Q: What does PBEsol give for PrLuAgZn (P4mm)?
A: The volume per atom is 22.2 Å^3/atom.

Q: What does SevenNet-l3i5 (machine-learned potential) give for LiCuPbN₂ (P4̄m2) (under an applied pressure of 4 GPa)?
A: The volume per atom is 13.0 Å^3/atom.

Q: What does CHGNet 0.3.0 (machine-learned potential) give for BaFe₂ZrO₆ (R3)?
A: The volume per atom is 13.0 Å^3/atom.

Q: What does PBEsol give for hexagonal WC (P-6m2)?
A: The volume per atom is 10.3 Å^3/atom.
Measurements on WC (P-6m2) find a volume of 10.38 Å³/atom (diffraction).

Task: estimate the PBEsol result for Cs₂Pb₂Cl₃Br₃ (Pmmm).
Answer: volume per atom 38.0 Å^3/atom

Task: estimate the GFN1-xTB (tight binding) result for skippenite (Bi₂Se₂Te) (R3̄m) (+0.8% [112̄0] uniaxial strain).
Answer: volume per atom 27.3 Å^3/atom
As measured, unstrained Bi2Se2Te (R-3m) has a volume of 29.43 Å³/atom (diffraction).

Task: estimate the rigid-ion Morse (force field) result for cobalt blue (CoAl₂O₄) (+1.2% (001) biaxial strain).
Answer: volume per atom 9.4 Å^3/atom

Q: What does PET-OMat-S (machine-learned potential) give for W5Mo2N7 (P-6m2)?
A: The volume per atom is 10.3 Å^3/atom.